Calculated properties

magnesium orthotellurate (Mg3TeO6) [#148] / DD-RSH-CAM with spin-orbit coupling / computed band gap 7.32 eV
Mg2BiNa3O6 [#12] / DFT-HSE06 / computed band gap 3.62 eV
KInTe2 [I4/mcm] / r²SCAN+rVV10 / computed band gap 1.29 eV
Rb2KAlF6 [Fm-3m] / DFT-HSE06 / computed band gap 8.91 eV
GaNi4Ge3 [#26] / r²SCAN+rVV10 / computed band gap 0.00 eV
LiCuO [I4/mmm] / DFT-r2SCAN / computed band gap 1.50 eV
ZrAgCsTe3 [#36] / DFT-HSE06 / computed band gap 0.79 eV
clinopyroxene magnesium metagermanate [#15] / an optimally tuned hybrid with spin-orbit coupling / computed band gap 6.05 eV [experiment: MgGeO3 (Pbca): optical gap = 5.68 eV (polycrystal, 295 K, diffuse reflectance)]
Cu2FeGeSe4 [Pmn21] / DFT-HSE06 / computed band gap 1.33 eV
Hf2CSb [P63/mmc] / DFT-r2SCAN / computed band gap 0.00 eV
KC2O2N5 [#2] / DFT-HSE06 / computed band gap 3.43 eV
Ho3GaO6 [Cmc21] / r²SCANh (remark: 4f levels left out) / computed band gap 5.19 eV
Sr2CaP2 [Cmc21] / r²SCAN+rVV10 / computed band gap 1.70 eV
InZnAgSe3 [#122] / DD-r²SCANH with spin-orbit coupling / computed band gap 1.35 eV
cassiterite (tin dioxide) / DFT-r2SCAN / computed band gap 1.77 eV [experiment: band gap = 3.5 eV (rutile)]
Mg3Hg2Se5 [I-4m2] / r²SCANh / computed band gap 1.48 eV
InGeTe3 [R-3] / DFT-HSE06 / computed band gap 0.96 eV
Sn2Mg2AsP3 [#5] / TASK / computed band gap 2.30 eV
beryllium telluride (BeTe) [#216] / DFT-HSE06 / computed band gap 2.71 eV [experiment: band gap = 2.8 eV]
ZnBa2As2 [#72] / DFT-HSE06 / computed band gap 1.21 eV
ZnInPS [R3m] / DFT-HSE06 / computed band gap 1.70 eV
Lu2CaO4 [#62] / DFT-HSE06 / computed band gap 5.35 eV
AgIn3Sb2Se2 [P-4m2] / DFT-HSE06 / computed band gap 0.21 eV
Ta5B6 [#65] / DFT-r2SCAN / computed band gap 0.00 eV
Fe4GeAs3 [#6] / DFT-r2SCAN / computed band gap 0.00 eV
ordered Hg0.5Zn0.5S [#156] / DFT-HSE06 / computed band gap 1.44 eV
Sn2CaO5 [#55] / DFT-HSE06 / computed band gap 3.97 eV
Al2Cu2Te3S [#5] / an optimally tuned hybrid with spin-orbit coupling / computed band gap 2.31 eV
barium arsenate (Ba3(AsO4)2) [#166] / DFT-HSE06 / computed band gap 6.37 eV
lithium borocarbide (LiBC) [#194], start: r²SCAN / GW (G0W0 from r²SCAN) / computed band gap 1.70 eV
AlGd3O6 [#36] / DFT-HSE06 / computed band gap 5.84 eV
ordered Mg0.5Zn0.5S [#115] / DD-r²SCANH with spin-orbit coupling / computed band gap 4.66 eV